{"formula": "Sn3Si3N8", "sg": "Pm", "xc": "DFT-HSE06", "computed Eg [eV]": 3.02}
{"formula": "hcp elemental iron", "case": "+2.4% [11-20]/[1-100] shear strain", "xc": "DFT-HSE06", "computed Eg [eV]": 0.00, "experiment": "unstrained Fe (Im-3m): band gap 0 eV (a metal, no gap)"}
{"formula": "BaIrIn2", "sg": "Cmcm", "case": "P = 1 GPa", "xc": "DFT-r2SCAN", "cell parameter a [Å]": 4.473, "lattice parameter b [Å]": 11.46, "cell parameter along the c axis [Å]": 8.037, "mass per unit volume [g cm⁻³]": 9.014, "average distance from each atom to its closest neighbor [Å]": 2.871, "shortest Ir nearest-neighbour distance [Å]": 2.796, "experiment": "BaIrIn2 (Cmcm): a = 4.433, b = 11.513, c = 8.06 Å (diffraction, on the paper's own axes)"}
{"formula": "NbIr2Rh", "sg": "Cmcm", "xc": "MACE-MPA-0 (machine-learned potential)", "modulus of rigidity (Hill average) [GPa]": 151.4, "isotropic Young's modulus in the Voigt–Reuss–Hill (VRH) scheme [GPa]": 393.5, "VRH Poisson's ratio": 0.300, "longitudinal wave speed cL in a polycrystal [km s⁻¹]": 5.740, "polycrystalline transverse sound velocity [km s⁻¹]": 3.069, "Debye temperature from elastic wave velocities [K]": 413.9}